Calculated properties

We ran RPBE on zinc-blende mercury selenide (space group F-43m) and found that its cell volume per atom is 32.1 A^3/atom. Experiment gives it a volume of 27.98 Å³/atom (diffraction).

When CoPtSi$_{2}$ (cobalt platinum silicide) (space group Pmc2$_{1}$) is calculated with MACE-MPA-0 (machine-learned potential), the cell volume per atom is 13.4 A^3/atom.

When rock-salt lithium hydride is calculated with DFT (PBE), the cell volume per atom is 8.0 A^3/atom. Experiment gives it a volume of 8.16 Å³/atom (diffraction).

We ran rVV10 on MgSiTe3 (space group R3m) and found that its cell volume per atom is 28.5 A^3/atom.

When ordered CdGe$_{0.5}$Si$_{0.5}$O$_{3}$ (space group R3) is calculated with SevenNet-0 (machine-learned potential), the cell volume per atom is 11.3 A^3/atom.

When Zn4TeS3 (space group P-43m) is calculated with DFT (PBE), the cell volume per atom is 22.4 A^3/atom.

When ordered GeS$_{0.5}$Te$_{0.5}$ (space group Pmc2$_{1}$) is calculated with rev-vdW-DF2, the cell volume per atom is 24.7 A^3/atom.

When Cu$_{2}$As (copper arsenide) (space group P4/nmm) is calculated with MACE-MPA-0 (machine-learned potential), the cell volume per atom is 14.5 A^3/atom. Experimentally, it has a volume of 14.21 Å³/atom (diffraction).

When BeO (beryllium oxide) (space group P4$_{2}$/mnm) is calculated with Tersoff (force field), the cell volume per atom is 7.9 A^3/atom. When BeO (P42/mnm) is measured, the volume is 6.97 Å³/atom (diffraction).

We ran DFT (PBEsol) on the La-Y compound LaY (space group P-6m2) and found that its cell volume per atom is 32.9 A^3/atom.

We ran MACE-MPA-0 (machine-learned potential) on Ge$_{2}$BiSb$_{3}$Te$_{8}$ (space group Pm) and found that its cell volume per atom is 30.9 A^3/atom.

When Na$_{2}$LiGa$_{3}$S$_{3}$Se$_{3}$ (space group P31m) is calculated with PET-OMAD-S (machine-learned potential), the cell volume per atom is 19.3 A^3/atom.

When Ga$_{3}$AsSb$_{2}$ (space group P3m1) is calculated with PET-MAD-S 1.6 (machine-learned potential), the cell volume per atom is 26.9 A^3/atom.

We ran DFT (PBE) on Al4B2P5N (space group P1) and found that its cell volume per atom is 15.6 A^3/atom.

When corundum-type In2O3 (space group R-3c) is calculated with SevenNet-l3i5+D3(BJ) (machine-learned potential), the cell volume per atom is 13.0 A^3/atom. When it is measured, the volume is 12.61 Å³/atom (diffraction).

When Sr4SeS3 (space group Pm-3m) is calculated with DFT (PBEsol), the cell volume per atom is 27.5 A^3/atom.